KScBi2O6 (space group R3) | GGA-PBEsol | lowest optical phonon at the zone centre (negative if imaginary): 111.8 cm⁻¹
MnWP2 (space group P6_3/mmc) | r²SCAN (remark: doubtful) | bulk modulus: 156 GPa
C51H33Cl3O4S4 (space group P1) | LMBJ (remark: doubtful) | hole mass (harmonic mean over directions): 5.138 m_e
Nb6Cr2Sn (space group Imm2), (001)-plane biaxial strain: +1.5% | DFT-LDA | density of states within about 0.2 eV of the Fermi level: 1.070 states/eV per atom
Co2NiGa3 (space group P4/mmm) | rVV10 | density of states within about 0.2 eV of the Fermi level: 0.508 states/eV per atom
TiCoCuZn (space group F-43m) | GAM (remark: doubtful) | formation energy: -0.1 eV/atom
BaSnCl4 (space group P4/mmm) | r²SCAN | volume: 30 Å³/atom
Sc2IrNi2Pt (space group C2/c), shear strain of +1.12% between the [001] and [010] directions | vdW-DF-C09 | density of states within about 0.4 eV of the Fermi level: 0.866 states/eV per atom
SrAg2S2 (space group I4_1/amd), +0.75% strain applied along the [100] axis | GGA-PBEsol | mean electron effective mass: 0.23 m_e
Ru3Ni2 (space group R-3m) | r²SCAN | density: 11.10 g/cm³ | mean distance to the nearest neighbour: 2.550 Å | lattice constant a: 2.633 Å | lattice constant c: 31.43 Å | mean distance from the Ru site to its 12 nearest neighbours: 2.631 Å
Ti2WPt3 (space group P3m1), under 9 GPa pressure | EAM (force field) | volume: 15 Å³/atom
Pb4ZnSeTe4 (space group Cm) | revM06 | theoretical band gap: 1.7 eV
TiTaPt2AlCu3 (space group Pmm2), (001)-plane biaxial strain: -3% | GGA-PBEsol | density of states within about 0.2 eV of the Fermi level: 0.636 states/eV per atom | energy relative to the unstrained cell: 12.70 meV/atom | mean in-plane stress, positive in tension: -4.829 GPa
Pt2RhCoAl4 (space group Cmmm) | SevenNet-l3i5 (machine-learned potential) (remark: without LO-TO splitting) | highest zone-center phonon frequency: 319 cm-1
Ti2TaMoC3 (space group P-1), (010)-plane biaxial strain: -1% | r²SCAN | longest distance from C to its first shell of neighbours: 2.231 Å | strain normal to the (010) plane: 0.681 %
InSb (space group C2/m) | OFR2 | volume: 26 Å³/atom; vs observed: InSb (F-43m): volume 33.98 Å³/atom (diffraction)
V3Cr5 (space group P4/mmm), -1% biaxial strain in the (110) plane | optB86b-vdW | density of states within about 0.2 eV of the Fermi level: 0.624 states/eV per atom
Mn2Ge (space group P-62m) | r²SCAN | density of states within about 0.2 eV of the Fermi level: 0.397 states/eV per atom | spin polarisation near the Fermi level: -44.51 % | largest spin moment on one atom: 3.234 μB
Ti3NbCN2 (space group Imm2) | r²SCAN | volume: 11 Å³/atom
WMoRuCo5 (space group C2), -0.8% strain applied along the [010] axis | r²SCAN | lattice constant a: 9.695 Å | lattice constant b: 8.833 Å | lattice constant c: 6.586 Å | density: 12.01 g/cm³ | mean distance to the nearest neighbour: 2.486 Å | shortest distance from Ru to its first shell of neighbours: 2.477 Å
T′-La2CuO4 (space group I4/mmm), (100)-plane biaxial strain: +1.6% | r²SCAN | density of states within about 0.2 eV of the Fermi level: 0.108 states/eV per atom | energy relative to the unstrained cell: 4.236 meV/atom | mean in-plane stress, positive in tension: 3.151 GPa
Ag2CdGeTe3S (space group P1), P1-ordered, unlike-pair fraction 67% | HSE | lattice constant a: 6.261 Å | lattice constant b: 6.327 Å | lattice constant c: 7.412 Å | density: 5.659 g/cm³ | mean distance to the nearest neighbour: 2.512 Å
Ag3Ni3Al (space group R3m) | SevenNet-l3i5 (machine-learned potential) | bulk modulus: 103 GPa
K2Na2PoS (space group P4/nmm) | HSE | mean electron effective mass: 0.23 m_e